Calculated properties

aluminum trihydride (Pnnm, orthorhombic), -3% (010) biaxial strain by HSE06@PBE -> calculated VBM–CBM gap 4.37 eV; vs lab value: unstrained AlH3 (R-3c): optical gap = 3.72 eV (powder, UV-vis diffuse reflectance absorption edge)
rhombohedral lanthanum gallium oxide, uniaxial strain ∥ [0001]: +0.75% by PET-OMat-S (machine-learned potential) -> cell volume per atom 12.2 Å^3/atom; vs lab value: unstrained LaGaO3 (R-3c): volume = 11.91 Å³/atom (diffraction)
BCr3Hf3 (Fd-3m, cubic) by GGA-PBE -> formation energy from the elements -0.07 eV per atom
BrClCs2I4Sn (I4mm, tetragonal) by PET-MAD-S 1.6 (machine-learned potential) -> formation energy from the elements -1.38 eV per atom
CoFeMnNi5 (Pmm2, orthorhombic) by GGA-PBEsol -> formation energy from the elements -0.06 eV per atom
Se4SnZr, isolated sheet, +1% in-plane uniaxial strain perpendicular to the shortest lattice vector by GGA-PBEsol -> length of lattice vector a 3.700 Å, lattice constant b 6.766 Å, average nearest-neighbor distance 2.684 Å, thickness between the outermost atoms 3.186 Å, shortest Zr nearest-neighbour distance 2.674 Å, longest Zr–neighbour distance in the first coordination sphere 2.723 Å
AgCu2In (R-3m, rhombohedral), at p = 4.5 GPa by r²SCAN -> D(E) averaged from about 0.2 eV below to about 0.2 eV above EF 0.254 states/eV per atom
HfO8Ti2Zr (P-1, triclinic), +1% (001) biaxial strain by CHGNet 0.3.0 (machine-learned potential) -> E_strain 2.125 meV/atom, avg. in-plane stress (+ = tension) 2.845 GPa
CoCuSn2 (P-6m2), -2% uniaxial strain along [11-20] by GGA-PBE -> D(E) averaged from about 0.2 eV below to about 0.2 eV above EF 0.767 states/eV per atom, E_strain 1.524 meV/atom, applied uniaxial stress (σ > 0 for tension) -1.259 GPa
B2 RuV (Pm-3m, cubic) by LDA -> bulk elastic modulus 291 GPa
KCdSb (P4/nmm), +3% biaxial strain in the (001) plane, other dimensions held by PET-OMat-S (machine-learned potential) (remark: without LO-TO splitting) -> highest phonon wavenumber at q = 0 (without LO–TO splitting) 125 cm-1
ZrSiTe (P4/nmm), on the lattice of ZrSiSe by revPBE -> D(E) averaged from about 0.2 eV below to about 0.2 eV above EF 0.274 states/eV per atom
lanthanum metaborate (C2, monoclinic) by GGA-PBEsol -> cell volume per atom 10.9 Å^3/atom; vs lab value: LaB3O6 (C2/c): volume = 10.60 Å³/atom (diffraction)
CGePbSe (P3m1, trigonal) by rev-vdW-DF2 -> length of lattice vector a 3.252 Å, c lattice constant 8.748 Å, crystallographic density Dx 7.686 g/cc, average nearest-neighbor distance 2.217 Å
Al3N4Sc (Pm-3m, cubic), at p = 4 GPa by GW (G0W0@PBE) -> calculated VBM–CBM gap 3.55 eV
AlPS4 (I222) by LDA -> calculated VBM–CBM gap 2.26 eV